Computed values

Task: estimate the rVV10 result for titanium trisulfide [Cmcm, No. 63].
Answer: formation energy per atom -1.13 eV atom⁻¹

Q: What does DFT (r2SCAN) give for a (110)-oriented Co4Pt5Zn surface [P4/mmm, No. 123] (3.8 Å thick film)?
A: The net magnetic moment μ is 1.06 μB per atom.

Q: What does rVV10 give for a 2D slab of ZrTeHI [R3m, No. 160] (2L) (remark: doubtful)?
A: The electron affinity (EA) is 3.04 eV.

Task: estimate the DFT (r2SCAN) result for CsRbIrClBr5 [Imm2, No. 44].
Answer: net magnetic moment μ 0.11 μB per atom

Task: estimate the DFT (r2SCAN) result for Zn2Ge3O8 [C2/m].
Answer: formation energy per atom -1.75 eV atom⁻¹

Q: What does DFT (r2SCAN) give for La3Pt2AuIn3 [P-62m, No. 189]?
A: The average volume per atom is 24.4 Å^3/atom.

Task: estimate the PET-OMAD-S (machine-learned potential) result for Li4Sr4As3P [Pm, No. 6].
Answer: average volume per atom 22.1 Å^3/atom

Q: What does SCAN give for germanium substituting for gold (Ge_Au) in purple gold (AuAl2) (1 of 8 replaced) (remark: doubtful: it includes the strain energy of another functional's geometry)?
A: The substitution energy E_sub is 2.19 eV.

Q: What does r2SCAN+SOC give for a neutral Se vacancy (next to 3 Cd and 3 Sn) in CdSn3Se4 [R-3m] (32-atom cell, from the pure elements) (remark: doubtful: it includes the strain energy of another functional's geometry)?
A: The defect formation enthalpy ΔH_f is 2.41 eV.

Task: estimate the TASK result for the (100) surface of LaRhPdSbAs [P4/nmm] (13.4 Å film).
Answer: density of electronic states g(E) within roughly 0.2 eV on either side of the Fermi level 0.466 states/eV per atom

When CsPbI3 (Pnma) is measured, the formation enthalpy is -538.9 kJ/mol (solution calorimetry in DMSO).
Task: estimate the revTPSS result for black orthorhombic cesium lead triiodide (remark: doubtful: it includes the strain energy of another functional's geometry).
Answer: formation energy per atom -1.16 eV atom⁻¹

Task: estimate the hybrid DFT (HSE06) result for neutral antisite aluminum on the silver sublattice (Al_Ag) (site 3 of 4) in Ag4Al7 [P1, No. 1] (calculated in a cell of 33 atoms).
Answer: density of electronic states g(E) within roughly 0.4 eV on either side of the Fermi level 0.266 states/eV per atom

Experiment gives undoped MgTiO3 (R-3) a band gap of 3.7 eV (298 K).
Task: estimate the hybrid DFT (HSE06) result for palladium substituting for titanium (Pd_Ti) in lithium niobate-type magnesium metatitanate (1 of 8 replaced).
Answer: calculated maximum gap around the Fermi energy 3.461 eV and calculated occupied-unoccupied gap 3.461 eV

Task: estimate the DFT (r2SCAN) result for lead substituting for molybdenum (Pb_Mo) (site 2 of 4) in TaMo15 [Pm-3m, No. 221] (1 of 30 replaced).
Answer: density of electronic states g(E) within roughly 0.4 eV on either side of the Fermi level 0.542 states/eV per atom

Q: What does OFR2 give for Sr3GeO [Imma, No. 74]?
A: The formation energy per atom is -1.50 eV atom⁻¹.

Q: What does DFT (r2SCAN) give for neutral interstitial argon (Ar_i) in RbFeO6I [P312, No. 149] (27-atom supercell, referenced to the pure elements)?
A: The defect formation enthalpy ΔH_f is 1.21 eV.

Q: What does DFT (PBEsol) give for a (10-10) slab of Nb4V2C3 (film thickness ca. 9 Å, Miller–Bravais indices {11-20} in the hexagonal parent, Hf substitution at the outermost Nb positions)?
A: The density of electronic states g(E) within roughly 0.2 eV on either side of the Fermi level is 0.699 states/eV per atom.

Task: estimate the DFT (r2SCAN) result for FeAuZn [P4/nmm, No. 129].
Answer: net magnetic moment μ 0.88 μB per atom

Q: What does SevenNet-0 (machine-learned potential) give for neutral antisite arsenic on the phosphorus sublattice (As_P) (site 3 of 4) in ordered AlP0.5As0.5 [R3m, No. 160] (48-atom supercell, referenced to the pure elements)?
A: The defect formation enthalpy ΔH_f is 0.29 eV.

Task: estimate the DFT (r2SCAN) result for a neutral boron monovacancy (V_B) (site 1 of 2) in TaNbFe2B2 [Amm2, No. 38] (30-atom supercell, referenced to the pure elements).
Answer: defect formation enthalpy ΔH_f 2.96 eV

Q: What does PET-OMat-S (machine-learned potential) give for Ti3MoRh2 [P-3m1, No. 164]?
A: The average volume per atom is 15.1 Å^3/atom.

Q: What does r2SCANh give for In2CrTeO8 [Cmmm, No. 65] (remark: doubtful)?
A: The calculated maximum gap around the Fermi energy is 1.429 eV.

Task: estimate the r2SCAN+D3(BJ) result for arsenic substituting for nitrogen (As_N) (next to 4 Sc and 2 Y) in Y2Sc3InN6 [P2/m, No. 10] (1 of 12 replaced).
Answer: substitution energy E_sub 3.57 eV

Task: estimate the DFT (LDA) result for the (11-20) surface of GaAlBi2 [R3m] (4.5 Å film).
Answer: IP 4.58 eV

Task: estimate the GW (G0W0 from PBEsol) result for zinc metasilicate [Pnc2, No. 30].
Answer: calculated direct gap E_g,dir 5.137 eV

Q: What does hybrid DFT (HSE06) give for a (110)-oriented MgSc4Al5 surface [P4/mmm, No. 123] (4.5 Å thick film) (remark: doubtful: it includes the strain energy of another functional's geometry)?
A: The surface energy per unit area is 1.12 J m⁻².

Q: What does PET-MAD-S 1.6 (machine-learned potential) give for a (10-10)-oriented Ca2Cu3Ga surface [P6_3/mmc, No. 194] (9.2 Å thick film)?
A: The surface energy per unit area is 0.76 J m⁻².

Q: What does DFT (r2SCAN) give for Zr2Ir2SiGe [Pmn21]?
A: The density of electronic states g(E) within roughly 0.4 eV on either side of the Fermi level is 0.513 states/eV per atom, the G_H is 108.6 GPa, the E_VRH is 277.3 GPa, the mixing energy relative to ZrIrGe and ZrIrSi in the Pnma structure is 0.272 meV per atom, the Poisson's ratio from the Hill-averaged bulk and shear moduli is 0.276 and the polycrystalline longitudinal sound velocity is 5.589 km s⁻¹.

Task: estimate the PET-OMat-S (machine-learned potential) result for TaAlCu4 [F-43m].
Answer: G_H 39.13 GPa, E_VRH 108.5 GPa, single-crystal elastic constant C11 183.4 GPa, single-crystal elastic constant C12 146.0 GPa, single-crystal elastic constant C44 63.89 GPa and maximum zone-centre phonon frequency ω_max of the modelled cell 364.9 cm⁻¹

Task: estimate the DFT (r2SCAN) result for scandium substituting for niobium (Sc_Nb) in niobium monoxide [Pm-3m, No. 221] (1 of 12 replaced).
Answer: density of electronic states g(E) within roughly 0.4 eV on either side of the Fermi level 0.300 states/eV per atom

Q: What does HISS give for a (001)-oriented orthorhombic perovskite scandium chromite surface (5.0 Å thick film) (remark: not the ground state)?
A: The calculated band-gap energy is 4.35 eV.

Q: What does DFT (PBEsol) give for a neutral In vacancy (site 1 of 2) in YScIn2N4 [P2/m] (32-atom cell, from the pure elements)?
A: The defect formation enthalpy ΔH_f is 5.35 eV.